[PBEsol] CeCuGe [P63/mmc]: average volume per atom = 20 Å3/atom [measured: volume 21.15 Å³/atom (diffraction)]
[r2SCAN] CaSn₂Sb [P4/mmm], -3% biaxial strain in the (001) plane: average volume per atom = 27 Å3/atom
[LDA] LaScCo₄Ni₂C₂ [I4/mmm]: average volume per atom = 11 Å3/atom
[r2SCAN] NiCu₄In [P6/mmm]: average volume per atom = 13 Å3/atom
[PBEsol] PtCu [P4/nmm]: average volume per atom = 13 Å3/atom
[PET-OMat-S (machine-learned potential)] Cd4ZnS4Se [R3m]: average volume per atom = 26 Å3/atom
[HSE06] Ba2Zn4Bi3P [C222], +1.5% biaxial strain in the (001) plane: average volume per atom = 27 Å3/atom
[r2SCAN-L] V₃Re [Fm-3m]: average volume per atom = 14 Å3/atom
[PET-OMAD-S (machine-learned potential)] fergusonite lanthanum niobate [C2/c], +2.4% biaxial strain in the (001) plane: average volume per atom = 14 Å3/atom [measured: unstrained LaNbO4 (C2/c): volume 13.85 Å³/atom (diffraction)]
[r2SCAN+SOC] MgLa₂Y [I-4m2]: average volume per atom = 33 Å3/atom
[r2SCAN] Ca₄Cu₂SbAsBi₂ [Cm]: average volume per atom = 27 Å3/atom
[PET-OMAD-S (machine-learned potential)] GeSi₇ [Cmm2]: average volume per atom = 21 Å3/atom
[r2SCAN] YGa₃Al₂N₆ [P-4m2]: average volume per atom = 12 Å3/atom
[PBEsol] Ca3AlGa2Si2NbO14 [C2], +1% uniaxial strain along [100]: average volume per atom = 12 Å3/atom
[r2SCAN] Li2YAlSe2S2 [C2]: average volume per atom = 24 Å3/atom
[PBEsol] BaCaBeSb₂ [Cmc2₁], +1.6% biaxial strain in the (100) plane: average volume per atom = 30 Å3/atom
[rVV10] HfZrS₃Te [P3m1]: average volume per atom = 25 Å3/atom
[HISS+SOC] TaPd₂Al [P4/mmm], +2% biaxial strain in the (001) plane: average volume per atom = 15 Å3/atom
[optB88-vdW] Mg2BN2Cl [C2/c]: average volume per atom = 15 Å3/atom [measured: Mg2BN2Cl (Pbca): volume 14.26 Å³/atom (diffraction)]
[SevenNet-l3i5+D3(BJ) (machine-learned potential)] MgNb₂O₂F₈ [C2/m]: average volume per atom = 16 Å3/atom
[optB88-vdW] Hf2SnSe6 [P-3m1]: average volume per atom = 26 Å3/atom
[r2SCAN+D3(BJ)] AlBAs₂ [P-4m2], +1.5% biaxial strain in the (001) plane: average volume per atom = 18 Å3/atom
[LDA] ScSn [Cmcm]: average volume per atom = 22 Å3/atom
[r2SCAN] BaSr₂Mg [P4mm]: average volume per atom = 49 Å3/atom
[r2SCAN] NaSbS2 [C2/c]: average volume per atom = 24 Å3/atom [measured: NaSbS2 (P-1): volume 23.95 Å³/atom (diffraction)]
[HSE12] La2NiN2 [I4/mmm]: average volume per atom = 17 Å3/atom
[r2SCAN] Ga₄PAs₂Sb [I-4]: average volume per atom = 23 Å3/atom
[MACE-MPA-0 (machine-learned potential)] In₄GaAlP₂As₄ [P1]: average volume per atom = 26 Å3/atom
[Stillinger-Weber (force field)] 4H-zinc sulfide, +1.2% uniaxial strain along [11-20]: average volume per atom = 20 Å3/atom [measured: unstrained ZnS (4-layer polytype, P63mc): volume 19.81 Å³/atom (diffraction)]
[HSE06] ZrNi2Al [P63/mmc]: average volume per atom = 14 Å3/atom
[optB88-vdW] zinc-blende GaSb [F-43m]: average volume per atom = 30 Å3/atom
[r2SCAN] Ge₃Si [P3m1]: average volume per atom = 22 Å3/atom